| formula | symmetry | system | theory | remark | V/N [A^3/atom] | measured |
|---|---|---|---|---|---|---|
| murdochite-type MnNi$_6$O$_8$ | Fm$\bar{3}$m, #225 | - | PET-OMat-S (machine-learned potential) | not the ground state | 10.0 | volume 9.60 Å³/atom (diffraction) |
| ordered Hf$_{0.5}$Zr$_{0.5}$N | P$\bar{6}$m2, #187 | ε$_{biax}$ = +0.8% in the (0001) plane | PBEsol | - | 11.7 | - |